Simulation summary

| formula | space group | system | measured | theory | remark | result |
|---|---|---|---|---|---|---|
| O3 Si1 Zn1 | R3c, No. 161 | - | O3 Si1 Zn1 (amorphous): density 3.86 g/cm³ (glass) | hybrid DFT (HSE06) | - | a-axis lattice constant 4.840 angstrom; c lattice constant 12.35 angstrom; density 5.624 g/cc; average nearest-neighbor distance 1.815 angstrom; average bond length from Si to its 6 closest atoms 1.801 angstrom |
| scandium cobalt germanide ScCo6Ge6 | P6/mmm, No. 191 | (10-11)-oriented surface, 11.3 Å thick layer | - | DFT (LDA) | - | density of states within about 0.2 eV of the Fermi energy 0.718 states/eV per atom |
| calcium tungsten oxide Ca3WO6 | R-3, No. 148 | - | Ca3WO6 (P21/c): band gap 3.6 eV (powder, diffuse reflectance) | DD-r²SCANH | - | calculated width of the largest electronic gap close to EF 6.156 eV; calculated HOMO-LUMO gap 6.156 eV |
| Ta2W2Ru intermetallic | I4/mmm, No. 139 | ruthenium-site manganese (MnRu), 1 of 5 replaced | - | hybrid DFT (HSE06) | doubtful: a missing or small moment may come from starting with too little spin, or none | density of states within about 0.4 eV of the Fermi energy 0.364 states/eV per atom |
| CuSe2 | P63/mmc | (10-10) surface, 9.8 Å film | - | DFT (r2SCAN) | - | vacuum work function 5.2 eV |
| Ta2Co | I4/mcm | W substituting for Ta, 1 in 16 | - | BEEF-vdW | - | substitutional energy 0.4 eV |
| YSc3Al4N8 | Cm | - | - | GW (G₀W₀@r²SCAN) | - | calculated width of the largest electronic gap close to EF 1.975 eV; calculated HOMO-LUMO gap 1.975 eV |
| Nb2FePd intermetallic | P4/mmm, No. 123 | - | - | MACE-MPA-0 (machine-learned potential) | without LO-TO splitting | maximum zone-center phonon frequency (no LO-TO splitting) 188 1/cm |
| Ag2 Be1 Se2 Si1 Te2 | C2, No. 5 | - | - | DFT (r2SCAN) | - | energy at which optical absorption first reaches 10 per micrometre 2.376 eV; R(589 nm) 29.32 %; refractive index at 589 nm 3.355; extinction coefficient at 589 nm 0.138; refractive index at 193 nm 1.931; extinction coefficient at 193 nm 1.950 |
| thallium lead selenide Tl2Pb2Se3 | P-1, No. 2 | thallium-site mercury (HgTl), 1 of 8 replaced | - | hybrid DFT (HSE06) | - | calculated width of the largest electronic gap close to EF 0.339 eV; calculated HOMO-LUMO gap 0.000 eV |
| TiTa8 intermetallic | I4/mmm, No. 139 | (110)-oriented surface, 13.9 Å thick layer | - | DFT (r2SCAN) | - | average nearest-neighbor distance 2.783 angstrom; film thickness (nucleus to nucleus) 11.46 angstrom; shortest interatomic distance 2.753 angstrom |
| Mg3BN3 | P63/m | (0001) surface, 4.5 Å film | - | WC | - | ionization potential 4.8 eV |
| ordered TiPtGe0.25Si0.75 | I-42m, No. 121 | neutral titanium-on-platinum antisite defect (TiPt), 24-atom cell, μi = μi(pure element) | - | r²SCAN+D3(BJ) | - | formation energy 4.8 eV |
| scandium indium aluminum nitride Sc4InAlN6 | P2/m, No. 10 | aluminum-site lead (PbAl), 1 of 4 replaced | - | SG4 | - | calculated width of the largest electronic gap close to EF 0.776 eV; calculated HOMO-LUMO gap 0.000 eV |
| nickel gallium silicide Ni5Ga2Si | I4/mmm, No. 139 | neutral silicon-on-nickel antisite defect (SiNi) (next to 8 Ni and 4 Si), 32-atom cell, μi = μi(pure element) | - | BEEF-vdW | doubtful: it includes the strain energy of another functional's geometry | formation energy -0.1 eV |
| 2H-NbSe2 | P6_3/mmc, No. 194 | niobium-site platinum (PtNb), 1 of 8 replaced | - | GFN1-xTB (tight binding) | doubtful: the average over energy may be far from the value at the Fermi level itself, and can even change the other way | density of states within about 0.4 eV of the Fermi energy 0.824 states/eV per atom |
| Co3PdNi2 intermetallic | P3m1, No. 156 | - | - | DFT-PBEsol | - | formation energy per atom 0.1 eV/atom |
| Cs₄RbCuO₂Se | P4/mmm, No. 123 | K-for-Rb substitution, on 1 of 4 sublattice sites | - | r²SCAN+D3(BJ)-ATM | - | calculated width of the largest electronic gap close to EF 1.042 eV; calculated HOMO-LUMO gap 1.042 eV |
| Ag3Au5Ga6 intermetallic | Amm2, No. 38 | - | - | N12 | doubtful: it includes the strain energy of another functional's geometry | formation energy per atom -0.1 eV/atom |
| Co4ZnGa3 intermetallic | P4/mmm, No. 123 | - | - | DFT-PBEsol | - | density of states within about 0.4 eV of the Fermi energy 0.557 states/eV per atom |
| gallium selenide GaSe2 | P-1, No. 2 | 2D sheet, 4-layer | - | r²SCAN+D3(BJ) | - | reciprocal of the direction-averaged inverse hole effective mass 1.965 m_e |
| lanthanum ruthenium germanide LaRuGe3 | I4mm, No. 107 | germanium-site silicon (SiGe) (5-fold site), 1 of 15 replaced | - | rev-vdW-DF2 | doubtful: it includes the strain energy of another functional's geometry | substitutional energy 0.0 eV |
| Fe4Rh5Zn intermetallic | P4/mmm, No. 123 | (101)-oriented surface, 11.6 Å thick layer | - | HISS | - | density of states within about 0.2 eV of the Fermi energy 0.160 states/eV per atom; spin polarization near the Fermi level 13.73 %; maximum spin magnetic moment on a single atom 3.732 μB |
| Ti2Mo2CN | Imm2 | (010) surface, 6.3 Å film | - | PET-MAD-S 1.6 (machine-learned potential) | - | surface formation energy 2.3 J/m2 |